We ran DFT (PBEsol) on rock salt strontium monotelluride in Fm-3m (remark: without LO-TO splitting) and found that its highest Γ-point phonon frequency is 119 cm^-1. We ran SevenNet-0 (machine-learned potential) on trigonal TaWMoAs3 in P3m1 (remark: without LO-TO splitting) and found that its highest Γ-point phonon frequency is 253 cm^-1. When cubic Ca3GeAs in Pm-3m is calculated with DFT (PBEsol) (remark: without LO-TO splitting), the highest Γ-point phonon frequency is 316 cm^-1. We ran DFT (PBEsol) on tetragonal KMgAs in P4/nmm (remark: without LO-TO splitting) and found that its highest Γ-point phonon frequency is 295 cm^-1. We ran DFT (PBEsol) on C54 titanium disilicide (at 8 GPa) (remark: without LO-TO splitting) and found that its highest Γ-point phonon frequency is 474 cm^-1. We ran DFT (PBEsol) on orthorhombic Sr2PbO3 in Immm (remark: without LO-TO splitting) and found that its highest Γ-point phonon frequency is 488 cm^-1. When monoclinic zirconium(IV) oxide (at 12 GPa) is calculated with DFT (PBEsol) (remark: without LO-TO splitting), the highest Γ-point phonon frequency is 745 cm^-1. As measured, ZrO2 (monoclinic, P21/c) at ambient pressure has a highest zone-centre phonon of 757 cm⁻¹ (highest Raman-active mode, Raman spectroscopy). When hexagonal InCu2Sn in P-6m2 is calculated with PET-OMat-S (machine-learned potential) (remark: without LO-TO splitting), the highest Γ-point phonon frequency is 222 cm^-1. When cubic PbGe in F-43m is calculated with DFT-LDA (remark: without LO-TO splitting), the highest Γ-point phonon frequency is 194 cm^-1. We ran DFT (PBEsol) on cubic Rb2SiF6 (rubidium silicofluoride) in Fm-3m (remark: without LO-TO splitting) and found that its highest Γ-point phonon frequency is 718 cm^-1. As measured, it has a highest zone-centre phonon of 732 cm⁻¹ (powder, infrared absorption in Nujol mull). We ran PET-OMat-S (machine-learned potential) on tetragonal Zr2Ag in I4/mmm (-0.75% biaxial strain in the (001) plane) (remark: without LO-TO splitting) and found that its highest Γ-point phonon frequency is 187 cm^-1. We ran Vashishta (force field) on zinc blende indium monophosphide (+1% uniaxial strain along [111]) (remark: without LO-TO splitting) and found that its highest Γ-point phonon frequency is 318 cm^-1. When unstrained InP (zinc blende, F-43m) is measured, the highest zone-centre phonon is 305 cm⁻¹ (single crystal, 300 K, Raman scattering).